Simulation summary

GaAlNAs [R3m] (uniaxially strained by -1% along [0001]) was studied in DFT (PBE), where its average DOS within approximately ±0.2 eV of the Fermi level equals 0.143 states/eV per atom, its total energy per atom referenced to zero strain equals 1.054 meV/atom and its applied uniaxial stress (σ > 0 for tension) equals -1.855 GPa.
Within DFT (PBE), FeNi2 [I4/mmm] is found to have an average DOS within approximately ±0.2 eV of the Fermi level of 0.822 states/eV per atom, a Fermi-surface average of vF of 3.660 10⁵ m/s, a spin polarisation near the Fermi level of -58.84 % and a max. atomic spin moment ms of 2.645 μB.
HfTa2MoC4 [R3m] was studied in LAK, where its average DOS within approximately ±0.2 eV of the Fermi level equals 0.312 states/eV per atom.
Within DFT (PBEsol), TaNb3C4 [C2/m] (at p = 1.5 GPa) is found to have an average DOS within approximately ±0.2 eV of the Fermi level of 0.353 states/eV per atom.
Within r2SCAN meta-GGA, LuPtSn [P-62m] is found to have an average DOS within approximately ±0.2 eV of the Fermi level of 0.292 states/eV per atom.
Within DFT (PBEsol), B2 MgTl [Pm-3m] (+1.5% biaxial strain in the (001) plane, other dimensions held) is found to have an average DOS within approximately ±0.2 eV of the Fermi level of 0.393 states/eV per atom, a Fermi-surface average of vF of 12.60 10⁵ m/s and a mean in-plane stress σ∥ (positive = tensile) of 1.250 GPa.
Within DFT (PBEsol), V3Si4As2 [C222] is found to have an average DOS within approximately ±0.2 eV of the Fermi level of 0.395 states/eV per atom.
TaMnH [Amm2] was studied in DFT (PBE), where its average DOS within approximately ±0.2 eV of the Fermi level equals 0.450 states/eV per atom, its Fermi-surface average of vF equals 5.018 10⁵ m/s, its spin polarisation near the Fermi level equals 22.61 % and its max. atomic spin moment ms equals 1.872 μB.
TiTaC2 [R-3m] (biaxially strained by +1% in the (0001) plane, cell otherwise fixed) was studied in DFT (PBE), where its average DOS within approximately ±0.2 eV of the Fermi level equals 0.300 states/eV per atom and its Fermi-surface average of vF equals 6.661 10⁵ m/s.
Within PW91, CuSn4 [I4/mmm] is found to have an average DOS within approximately ±0.2 eV of the Fermi level of 0.461 states/eV per atom.
full-Heusler Co2FeAl was studied in SCAN (remark: doubtful), where its average DOS within approximately ±0.2 eV of the Fermi level equals 0.204 states/eV per atom and its spin polarisation near the Fermi level equals 91.55 %.
Within r2SCAN meta-GGA, IrPt7 [Cmmm] is found to have an average DOS within approximately ±0.2 eV of the Fermi level of 1.573 states/eV per atom.
Within DFT-LDA, Zr3WRu2Si3 [Amm2] (+3% (001) biaxial strain) is found to have an average DOS within approximately ±0.2 eV of the Fermi level of 0.435 states/eV per atom.
Within vdW-DF-cx, PtSe [P63/mmc] is found to have an average DOS within approximately ±0.2 eV of the Fermi level of 0.550 states/eV per atom.
RhPtCuAl [F-43m] (at 3 GPa) was studied in DFT (PBE), where its average DOS within approximately ±0.2 eV of the Fermi level equals 0.738 states/eV per atom and its Fermi-surface average of vF equals 3.778 10⁵ m/s.
Within r2SCAN meta-GGA, B2 PdLi is found to have an average DOS within approximately ±0.2 eV of the Fermi level of 0.297 states/eV per atom and a Fermi-surface average of vF of 8.301 10⁵ m/s.
Within DFT (PBEsol), WCu [R-3m] (-2.25% (0001) biaxial strain) is found to have an average DOS within approximately ±0.2 eV of the Fermi level of 0.564 states/eV per atom, a Fermi-surface average of vF of 6.344 10⁵ m/s, a total energy per atom referenced to zero strain of 28.45 meV/atom and a mean in-plane stress σ∥ (positive = tensile) of -15.10 GPa.
Hf3NbN4 [C2/m] (+2.4% (010) biaxial strain) was studied in DFT (PBEsol), where its average DOS within approximately ±0.2 eV of the Fermi level equals 0.323 states/eV per atom and its mean in-plane stress σ∥ (positive = tensile) equals 12.46 GPa.
Within r2SCAN meta-GGA, AuZr2 [I4/mmm] is found to have an average DOS within approximately ±0.2 eV of the Fermi level of 0.439 states/eV per atom.
Within AM05, YNbCoAu [Amm2] is found to have an average DOS within approximately ±0.2 eV of the Fermi level of 0.547 states/eV per atom and a Fermi-surface average of vF of 3.357 10⁵ m/s.
Within DFT-LDA, Co3Au3Sn2 [P-6m2] (+3% (0001) biaxial strain) is found to have an average DOS within approximately ±0.2 eV of the Fermi level of 1.104 states/eV per atom, a spin polarisation near the Fermi level of -49.14 % and a max. atomic spin moment ms of 0.928 μB.
SbAlPAs [R3m] was studied in DFT-LDA, where its average DOS within approximately ±0.2 eV of the Fermi level equals 0.136 states/eV per atom.
Within DFT (PBE), beta-FeB is found to have an average DOS within approximately ±0.2 eV of the Fermi level of 0.785 states/eV per atom, a spin polarisation near the Fermi level of -73.24 % and a max. atomic spin moment ms of 1.192 μB. As measured, it has an ordered moment of 1.1 μB (for Fe, 4 K, magnetisation).
In5PSb4 [R3m] (uniaxially strained by -2.25% along [0001]) was studied in DFT (PBEsol) (remark: doubtful), where its average DOS within approximately ±0.2 eV of the Fermi level equals 0.052 states/eV per atom.